Computed values

HSE06 gives tetragonal In3GaAs4 [I4/mmm] (pressurized to 1.5 GPa) a theoretical band-gap energy of 0.00 eV. Measurements on In3GaAs4 (alloy, F-43m) at ambient pressure find a band gap of 0.57 eV (13 K, photoluminescence).
PBEsol gives Ba4PtSI2 [P2/m] a theoretical band-gap energy of 0.00 eV.
r2SCAN predicts that monoclinic Ga2B3N5 [Cm] (under biaxial strain of +1.5% in the (010) plane) has a theoretical band-gap energy of 3.26 eV.
evGW0@r2SCAN gives tetragonal Zn5SeTe4 [I-4] (fixed Zn5STe4 cell) a theoretical band-gap energy of 2.64 eV.